First-principles data

rev-vdW-DF2 predicts that ordered MoS<sub>0.5</sub>Te<sub>1.5</sub> in Imm2 has a mean atomic volume of 23.7 Å^3/atom.
PET-OMat-S (machine-learned potential) predicts that Pb<sub>4</sub>MgS<sub>4</sub>Se in Cm has a mean atomic volume of 25.9 Å^3/atom.
LAK gives AuCu2Bi3 in P-3m1 a mean atomic volume of 24.8 Å^3/atom.
GFN1-xTB (tight binding) gives ordered Ge<sub>0.875</sub>Si<sub>0.125</sub> in Cmm2 (+1% (001) biaxial strain) a mean atomic volume of 24.3 Å^3/atom.
MACE-MPA-0 (machine-learned potential) gives NaLiNb2O6 in R3 (at 3 GPa) a mean atomic volume of 11.6 Å^3/atom.
PBEsol predicts that copper(I) gallium oxide in R3m (+1.5% (0001) biaxial strain) has a mean atomic volume of 12.0 Å^3/atom. Experimentally, unstrained CuGaO2 (R-3m) has a volume of 11.32 Å³/atom (diffraction).
MACE-MPA-0 (machine-learned potential) gives Ba<sub>3</sub>TaHf<sub>2</sub>O<sub>9</sub> in P4/mmm a mean atomic volume of 14.6 Å^3/atom.
PBE+D3(BJ) predicts that ordered Cd<sub>0.5</sub>Zn<sub>0.5</sub>Se in R3m has a mean atomic volume of 25.6 Å^3/atom.
MACE-MPA-0 (machine-learned potential) gives Ga3N2P in P63mc (at 6 GPa) a mean atomic volume of 13.5 Å^3/atom.
RPBE+D3 gives ordered GaTe<sub>0.5</sub>Se<sub>0.5</sub> in R3m a mean atomic volume of 28.4 Å^3/atom.
optB88-vdW gives Li4Rh2HgSi in R3m a mean atomic volume of 14.1 Å^3/atom.
RPBE gives C15 SrPd<sub>2</sub> a mean atomic volume of 21.7 Å^3/atom. Experimentally, SrPd2 (Fd-3m) has a volume of 19.77 Å³/atom (diffraction).
PBE+U gives NaAg<sub>2</sub>CrF<sub>6</sub> in P2<sub>1</sub>/c a mean atomic volume of 14.0 Å^3/atom.
PBEsol predicts that Ti<sub>2</sub>TaVSi<sub>4</sub> in Pmmm has a mean atomic volume of 14.1 Å^3/atom.
PBEsol predicts that chalcopyrite CGSe in I-42d has a mean atomic volume of 21.7 Å^3/atom. Measurements on it find a volume of 21.76 Å³/atom (293 K, diffraction).
EAM (force field) predicts that hcp metallic silver in P6<sub>3</sub>/mmc (uniaxial strain ∥ [0001]: -1%) has a mean atomic volume of 17.1 Å^3/atom. Experiment gives unstrained Ag (P63/mmc) a volume of 17.81 Å³/atom (diffraction).
PBE gives CaCoSb in Pmc21 a mean atomic volume of 20.7 Å^3/atom.
PBE predicts that HfTaN<sub>2</sub> in P-6m2 (uniaxial strain ∥ [0001]: +0.5%) has a mean atomic volume of 11.1 Å^3/atom.
PBEsol gives lithium metaniobate in P2<sub>1</sub>/c a mean atomic volume of 11.9 Å^3/atom. Measurements on LiNbO3 (R3c) find a volume of 10.62 Å³/atom (293 K, diffraction).
SevenNet-l3i5 (machine-learned potential) gives ordered In<sub>0.625</sub>Ga<sub>0.375</sub> in Pmmm a mean atomic volume of 24.5 Å^3/atom.
GFN1-xTB (tight binding) predicts that ordered In<sub>0.5</sub>Ga<sub>0.5</sub>P in P3m1 has a mean atomic volume of 24.1 Å^3/atom.
SevenNet-l3i5 (machine-learned potential) predicts that WGeSi in Cmmm has a mean atomic volume of 14.5 Å^3/atom.
LDA predicts that beta-disilver selenide (+0.75% (001) biaxial strain) (remark: doubtful: it relaxed to a cell whose proportions differ from the given one's by over 8%) has a mean atomic volume of 18.8 Å^3/atom. Measurements on unstrained Ag2Se (P212121) find a volume of 19.80 Å³/atom (diffraction).
PBEsol predicts that R8 elemental silicon has a mean atomic volume of 17.8 Å^3/atom. When Si (Fd-3m) is measured, the volume is 20.02 Å³/atom (298 K, diffraction).